DFT results

Li3Rh6SiGe2 (Immm) by DFT (PBEsol) => bulk modulus 197 GPa
Zr4NiCu (P4/mmm) by DFT (PBEsol) => bulk modulus 124 GPa
CaPtGaAl2 (#107) by DFT (PBEsol) => formation energy -0.7 eV per atom
HgSbP (#8), uniaxial ε_[010] = +1.6%, ε⊥ = 0 by DFT-LDA => density of states within about 0.2 eV of the Fermi level 0.135 states/eV per atom
Ta2W3IrAl2 (P4mm) by DFT (PBEsol) => volume 16 Å³ per atom
CsK2Ag3Sb2 (#166), lattice parameters set to RbK2Ag3Sb2 values by r2SCAN meta-GGA (remark: without LO-TO splitting) => highest zone-center phonon 204 cm⁻¹
V5Pd (#65) by r2SCAN meta-GGA (remark: without LO-TO splitting) => highest zone-center phonon 292 cm⁻¹
CaS2 (I4/mcm) by DFT (PBEsol) => hole mass (harmonic mean over directions) 0.431 m_e, shear modulus (Hill average) 38.58 GPa, Young's modulus (Hill average) 95.76 GPa, elastic constant C11 106.4 GPa, elastic constant C12 68.18 GPa
ScAlNb2O8 (P2) by DFT (PBEsol) => bulk modulus 196 GPa
Ba2Sr2Ti2Se5S3 (#1) by DFT (PBEsol) => shear modulus (Hill average) 13.92 GPa, Young's modulus (Hill average) 36.34 GPa, highest zone-centre vibration of the computed cell 457.3 cm⁻¹, energy of mixing from BaSrTiS4 and BaSrTiSe4 in the P21/m structure 0.478 meV/atom, Poisson's ratio (Hill average) 0.305, longitudinal speed of sound in a polycrystal 3.360 km/s
half-Heusler ScPdBi by LDA (VWN) => theoretical smallest direct gap 0.173 eV
caesium aluminium molybdate (#164) by mBEEF => volume 19 Å³ per atom; vs experiment: volume 17.87 Å³/atom (diffraction)
burnt lime, -0.8% strain applied along the [110] axis by r2SCAN+D3(BJ) => theoretical smallest direct gap 4.542 eV; vs experiment: unstrained CaO (NaCl type, Fm-3m): smallest direct gap 6.88 eV (single crystal, 2 K, direct gap at X point)
Al2Ga2SnSb2Te (#5) by HSE06 hybrid DFT => volume 30 Å³ per atom
CaNiSe2 (Cmcm) by HSEsol (remark: doubtful) => theoretical band gap 0.2 eV
Heusler ZrPd2Al (Fm-3m), +3% biaxial strain in the (001) plane by EAM (force field) => volume 18 Å³ per atom